With PBE+D3(BJ), we obtain for Ga4TeSe3 (space group P3m1) a length of lattice vector a of 3.857 Å, a c of 15.97 Å, a mass per unit volume of 5.193 g cm⁻³, an average nearest-neighbor distance ⟨dNN⟩ of 2.487 Å, a minimum first-shell distance around Ga of 2.436 Å and a maximum first-shell bond length around gallium of 2.620 Å.

With r²SCAN, we obtain for TiMo3CN3 (space group P3m1) (-0.75% biaxial strain in the (11-20) plane) a length of lattice vector a of 2.868 Å, a c of 22.30 Å, a mass per unit volume of 8.102 g cm⁻³, an average nearest-neighbor distance ⟨dNN⟩ of 2.138 Å, a minimum first-shell distance around C of 2.138 Å and a maximum first-shell bond length around carbon of 2.187 Å.

Calculations on ScZnTlC2 (space group P-4m2) (under 20 GPa) with PBE yield a length of lattice vector a of 3.683 Å, a c of 5.209 Å, a mass per unit volume of 7.958 g cm⁻³, an average nearest-neighbor distance ⟨dNN⟩ of 2.193 Å, a minimum first-shell distance around Sc of 2.147 Å and a maximum first-shell bond length around scandium of 2.147 Å.

With PBEsol, we obtain for Co3NiGe4 (space group R3) (ε_biax = +0.8% in the (0001) plane) a length of lattice vector a of 6.530 Å, a c of 7.914 Å, a mass per unit volume of 8.966 g cm⁻³, an average nearest-neighbor distance ⟨dNN⟩ of 2.374 Å, a minimum first-shell distance around Co of 2.370 Å and a maximum first-shell bond length around cobalt of 2.875 Å.

Calculations on NbWGe2Si2 (space group Cm) (-2% biaxial strain in the (001) plane) with PBEsol yield a length of lattice vector a of 8.612 Å, a lattice constant b of 3.216 Å, a c of 6.643 Å, a mass per unit volume of 9.276 g cm⁻³, an average nearest-neighbor distance ⟨dNN⟩ of 2.633 Å and a minimum first-shell distance around Nb of 2.654 Å.

Calculations on In4NPAs2 (space group Cm) (+2% biaxial strain in the (001) plane) with PBE yield a length of lattice vector a of 13.95 Å, a lattice constant b of 4.210 Å, a c of 7.061 Å, a mass per unit volume of 5.354 g cm⁻³, an average nearest-neighbor distance ⟨dNN⟩ of 2.424 Å and a minimum first-shell distance around In of 2.210 Å.

In the lab, unstrained Ru (hcp, P63/mmc) shows a = 2.704, c = 4.281 Å. In the lab, unstrained Ru (hexagonal close packed, P63/mmc) shows a density of 12.2 g/cm³. With PBEsol, we obtain for Ru (ε_biax = -1% in the (0001) plane) a length of lattice vector a of 2.665 Å, a c of 4.268 Å, a mass per unit volume of 12.79 g cm⁻³, an average nearest-neighbor distance ⟨dNN⟩ of 2.631 Å, a minimum first-shell distance around Ru of 2.631 Å and a maximum first-shell bond length around ruthenium of 2.665 Å.

Experiment gives unstrained Nb2AlC (P63/mmc) a = 3.107, c = 13.888 Å (polycrystal, aluminium-poor samples) and a density of 6.5 g/cm³. With PBE, we obtain for 211 MAX phase Nb2AlC (ε_biax = +1.5% in the (0001) plane) a length of lattice vector a of 3.163 Å, a c of 13.77 Å, a mass per unit volume of 6.261 g cm⁻³, an average nearest-neighbor distance ⟨dNN⟩ of 2.366 Å, a minimum first-shell distance around Nb of 2.196 Å and a maximum first-shell bond length around niobium of 2.196 Å.

In the lab, HfO2 (cubic, Fm-3m) at ambient pressure shows a = 5.125 Å and a density of 10.43 g/cm³. Calculations on cubic HfO2 (under 8 GPa) with PBE yield a length of lattice vector a of 5.022 Å, a mass per unit volume of 11.04 g cm⁻³, an average nearest-neighbor distance ⟨dNN⟩ of 2.175 Å, a minimum first-shell distance around Hf of 2.175 Å, a maximum first-shell bond length around hafnium of 2.175 Å and a relative volume variation of -2.935 %.

Calculations on ordered W0.5Mo0.5S2 (space group P-6m2) (+1.2% [0001] uniaxial strain) with PBE+D3(BJ) yield a length of lattice vector a of 3.150 Å, a c of 12.25 Å, a mass per unit volume of 6.440 g cm⁻³, an average nearest-neighbor distance ⟨dNN⟩ of 2.404 Å, a minimum first-shell distance around W of 2.408 Å and a maximum first-shell bond length around tungsten of 2.408 Å.

With LDA, we obtain for In6AlP7 (space group I-4m2) (ε_biax = +3% in the (001) plane) a length of lattice vector a of 4.210 Å, a c of 38.95 Å, a mass per unit volume of 4.488 g cm⁻³, an average nearest-neighbor distance ⟨dNN⟩ of 2.514 Å, a minimum first-shell distance around Al of 2.416 Å and a maximum first-shell bond length around aluminum of 2.416 Å.

With r²SCAN, we obtain for Cd2ZnSe3 (space group I-4m2) (+3% biaxial strain in the (001) plane) a length of lattice vector a of 4.335 Å, a c of 17.35 Å, a mass per unit volume of 5.368 g cm⁻³, an average nearest-neighbor distance ⟨dNN⟩ of 2.582 Å, a minimum first-shell distance around Se of 2.507 Å and a maximum first-shell bond length around selenium of 2.659 Å.

Calculations on Sr2CuWS6 (space group Fm-3m) with PBE yield a length of lattice vector a of 9.543 Å, a mass per unit volume of 4.700 g cm⁻³ and an average nearest-neighbor distance ⟨dNN⟩ of 2.578 Å.

Experiment gives unstrained LaCuOS (P4/nmm) a = 4, c = 8.53 Å. Experiment gives unstrained LaCuOS (P4/nmm) a density of 6.14 g/cm³ (measured density). With PBEsol, we obtain for LaCuOS (space group P4/nmm) (+3% uniaxial strain along [110]) a length of lattice vector a of 3.980 Å, a c of 8.282 Å, a mass per unit volume of 6.345 g cm⁻³, an average nearest-neighbor distance ⟨dNN⟩ of 2.367 Å, a minimum first-shell distance around S of 2.387 Å and a maximum first-shell bond length around sulfur of 2.387 Å.

In experiments on WN (hexagonal, P-6m2), the density is 15940 kg/m³. With PBEsol, we obtain for WN (space group P6_3mc) a length of lattice vector a of 5.675 Å, a c of 5.739 Å, a mass per unit volume of 16.42 g cm⁻³, an average nearest-neighbor distance ⟨dNN⟩ of 2.155 Å and a minimum nearest-neighbour distance for W of 2.148 Å.

Calculations on SeS2 (space group C2) (ε_biax = -1% in the (010) plane) with PBE+D3(BJ) yield a length of lattice vector a of 7.062 Å, a lattice constant b of 4.341 Å, a c of 9.219 Å, a mass per unit volume of 3.364 g cm⁻³, an average nearest-neighbor distance ⟨dNN⟩ of 2.141 Å and a minimum first-shell distance around Se of 2.268 Å.

Calculations on Ba2ZrTiO6 (space group P4/mmm) (+0.8% [001] uniaxial strain) with PBEsol yield a length of lattice vector a of 4.092 Å, a c of 8.194 Å, a mass per unit volume of 6.168 g cm⁻³, an average nearest-neighbor distance ⟨dNN⟩ of 2.175 Å, a minimum first-shell distance around Zr of 2.046 Å and a maximum first-shell bond length around zirconium of 2.146 Å.

Calculations on Tm3Ni2Zn (space group Fd-3m) with PBE yield a length of lattice vector a of 12.26 Å.

With PBE, we obtain for VNbN2 (space group P-6m2) (ε_biax = +1% in the (11-20) plane) a length of lattice vector a of 2.911 Å, a c of 5.414 Å, a mass per unit volume of 7.242 g cm⁻³, an average nearest-neighbor distance ⟨dNN⟩ of 2.126 Å, a minimum first-shell distance around N of 2.102 Å and a maximum first-shell bond length around nitrogen of 2.206 Å.

Calculations on Ba10InAl10Bi (space group Pmm2) with r²SCAN yield a length of lattice vector a of 6.074 Å, a lattice constant b of 11.28 Å, a c of 10.55 Å, a mass per unit volume of 4.519 g cm⁻³ and an average nearest-neighbor distance ⟨dNN⟩ of 3.177 Å.

With PBE, we obtain for WVSi2 (space group Pmm2) a length of lattice vector a of 3.041 Å, a lattice constant b of 3.741 Å, a c of 4.968 Å, a mass per unit volume of 8.547 g cm⁻³, an average nearest-neighbor distance ⟨dNN⟩ of 2.513 Å and a minimum first-shell distance around V of 2.491 Å.

Measurements on Pb7Bi4Se13 (C2/m) find a = 13.991, b = 4.262, c = 23.432 Å (300 K, on the paper's own axes). Measurements on unstrained Pb7Bi4Se13 (monoclinic, C2/m) find a density of 7.96 g/cm³ (single crystal, 298 K, X-ray density). Calculations on Pb7Bi4Se13 (space group C2/m) (-0.5% [100] uniaxial strain) with PBEsol yield a length of lattice vector a of 13.93 Å, a lattice constant b of 4.213 Å, a c of 23.48 Å, a mass per unit volume of 8.039 g cm⁻³, an average nearest-neighbor distance ⟨dNN⟩ of 2.889 Å and a minimum first-shell distance around Se of 2.773 Å.

With PBE, we obtain for HfSnSi2O8 (space group P2) (ε_biax = +2% in the (010) plane) a length of lattice vector a of 5.429 Å, a lattice constant b of 5.284 Å, a c of 5.430 Å, a mass per unit volume of 5.784 g cm⁻³, an average nearest-neighbor distance ⟨dNN⟩ of 1.845 Å and a minimum first-shell distance around Si of 1.795 Å.

With PBEsol, we obtain for Si2GeN4 (space group P2_1/m) (-1% [010] uniaxial strain) a length of lattice vector a of 7.758 Å, a lattice constant b of 2.936 Å, a c of 7.790 Å, a mass per unit volume of 3.982 g cm⁻³, an average nearest-neighbor distance ⟨dNN⟩ of 1.746 Å and a minimum first-shell distance around Ge of 1.812 Å.